Simulation summary

DFT (PBEsol) predicts that ZnHg2S3 (I-4m2) has a mean atomic volume of 23 Å3/atom.
DFT (PBE) gives PbHfSr2O6 (P4/mmm) a mean atomic volume of 15 Å3/atom.
DFT (PBEsol) predicts that TaScO4 (C2/c) has a mean atomic volume of 11 Å3/atom.
Measurements on Ag (P63/mmc) find a volume of 17.81 Å³/atom (diffraction). DFT (LDA) gives 2H-Ag a mean atomic volume of 16 Å3/atom.
DFT (r2SCAN) predicts that BiLi3S3 (R3c) (at 15 GPa) has a mean atomic volume of 15 Å3/atom.
DFT (PBE) gives YScO3 (R-3c) a mean atomic volume of 14 Å3/atom.
MACE-MPA-0 (machine-learned potential) gives Co2Pt2PdNi (C2/m) (-1% biaxial strain in the (001) plane) a mean atomic volume of 13 Å3/atom.
PET-OMAD-S (machine-learned potential) predicts that GaCu3N (Pm-3m) (at 2.5 GPa) has a mean atomic volume of 12 Å3/atom.
PET-OMAD-S (machine-learned potential) gives Ru2Sr3O5Br2 (I4/mmm) a mean atomic volume of 17 Å3/atom.
MEAM (force field) gives L10 CoNi (P4/mmm) a mean atomic volume of 11 Å3/atom.
DFT (PBE) predicts that MoCoCu2 (Amm2) (+2% uniaxial strain along [100]) has a mean atomic volume of 13 Å3/atom.
PET-OMat-S (machine-learned potential) predicts that AlGaIn2As3P (Cm) (+1.2% biaxial strain in the (001) plane) has a mean atomic volume of 26 Å3/atom.
DFT (PBEsol) predicts that TiSiO4 (F-43m) has a mean atomic volume of 21 Å3/atom.
DFT (PBE) gives VTl2CS (P-6m2) a mean atomic volume of 20 Å3/atom.
rSCAN predicts that CdPt3O6 (Cmmm) has a mean atomic volume of 12 Å3/atom.
vdW-DF-C09 predicts that AlBN2 (C2/m) (remark: doubtful: it relaxed to a cell whose proportions differ from the given one's by over 8%) has a mean atomic volume of 10 Å3/atom.